Crystal & Symmetry & System & observed & Functional & Remark & Calculated minimum direct band gap [eV] \\
\hline
Al$_2$As$_5$Ga$_4$P & Cm & +3% biaxial strain in the (100) plane & - & PBE0@PBE & - & 1.783 \\
GaAl3S6 & R3 & +1.6% biaxial strain in the (0001) plane & - & GW (G₀W₀@PBE) & - & 3.019 \\
zinc-blende GaAs & F-43m & - & band gap 1.43 eV (sphalerite, at Γ) & HSE & - & 1.127 \\
cubic BN & - & -1.6% biaxial strain in the (001) plane & BN (hexagonal (h-BN), P63/mmc): smallest direct gap 6.4 eV (film, 300 K, photocurrent spectroscopy) & r²SCAN & - & 9.571 \\
SeZn & - & on the lattice of ZnS & unstrained SeZn (zincblende, F-43m): band gap 2.82 eV (0 K) & r2SCAN+D3(BJ) & - & 2.669 \\
C$_2$HfSi & P3m1 & +2.25% shear strain between [1-100] and [0001] & - & rSCAN & - & 1.483 \\
ordered Sn$_{0.125}$Si$_{0.375}$Ge$_{0.5}$ & P-43m & +1% biaxial strain in the (001) plane & - & HSE06@PBE & - & 0.635 \\
O$_2$Zr & Pca2$_1$ & +1.5% uniaxial strain along [010] & unstrained O2Zr (monoclinic, P21/c): smallest direct gap 5.3 eV (electron energy loss spectroscopy) & DFT-LDA & - & 3.889 \\
B4 MgO & - & - & MgO (rock salt, Fm-3m): band gap 7.83 eV & GW (G₀W₀@LDA) & - & 5.997 \\
AlO$_6$Pb$_2$Ta & Amm2 & on the lattice of ScPb2TaO6 & - & HSE & - & 3.837 \\
ordered Ga$_{0.6}$Al$_{0.4}$P & R3m & - & - & HSE03 & - & 2.449 \\
TiO2-II & Pbcn & +1% biaxial strain in the (010) plane & unstrained TiO2 (anatase, I41/amd): smallest direct gap 3.98 eV (experiment quoted from earlier work) & GGA-PBE & - & 2.473 \\
HfO$_6$Pb$_2$Ti & Pmm2 & - & - & GGA-PBEsol & - & 2.352 \\
O$_4$Sn$_3$Zn & Pmm2 & at 4.5 GPa & - & HSEsol & doubtful: the step to a band edge, which was taken from another method's bands, may not hold here & 1.993 \\
O$_6$Sr$_2$TiZr & P4mm & at 2 GPa & - & GGA-PBEsol & - & 2.611 \\
ordered Hf$_{0.5}$Ti$_{0.5}$O$_2$ & Pmmm & -3.6% uniaxial strain along [100] & - & GGA-PBEsol & - & 1.953 \\
novgorodovaite (CaCH$_2$O$_3$Cl) & - & -1.5% biaxial strain in the (001) plane & - & PBE+D3(BJ) & - & 3.644 \\
ordered In$_{0.5}$Ga$_{0.5}$N & P3m1 & - & In0.5Ga0.5N (alloy, wurtzite, P63mc): band gap 1.75 eV (film, 295 K, optical absorption) & PBE0@PBE & - & 1.722 \\
As$_2$Cl$_2$Na$_3$V & Fmm2 & - & - & GW (G₀W₀@PBE) & - & 2.099 \\
fcc H$_3$La & - & +1% uniaxial strain along [110] & unstrained H3La (Fm-3m): optical gap 1.87 eV & r²SCAN & doubtful: the gap is so narrow that the bands may be crossed or inverted & 0.250 \\
SnSSe & - & sheet & - & GGA-PBE & doubtful: the gap is so narrow that the bands may be crossed or inverted & 0.582 \\
KNa2CuO2 & I4mm & - & - & HSE & - & 3.709 \\
ordered InSe$_{0.75}$S$_{0.25}$ & - & 2D sheet, +2.4% biaxial strain in its plane & - & SCAN & - & 1.535 \\
HfS$_2$Se$_2$Sn & P3m1 & -1% biaxial strain in the (0001) plane & - & GW (G₀W₀@PBE) & - & 1.503 \\